[r²SCAN+D4] Ga2 In5 Sb7 (R3m): mean atomic volume = 33.0 Å3/atom
[HSE06] Ga2 O3 (Pbcn): mean atomic volume = 9.4 Å3/atom; vs experimental value: Ga2 O3 (C2/m): volume 10.44 Å³/atom (273 K, diffraction)
[TM] Cu3Au-type MnNi₃, ε_[001] = +2%, uniaxial: mean atomic volume = 11.0 Å3/atom; vs experimental value: unstrained MnNi3 (Pm-3m): volume 11.60 Å³/atom (diffraction)
[revTPSS] B1 Ga1 P2 (P3m1), (0001) plane strained biaxially by +1.5%: mean atomic volume = 16.1 Å3/atom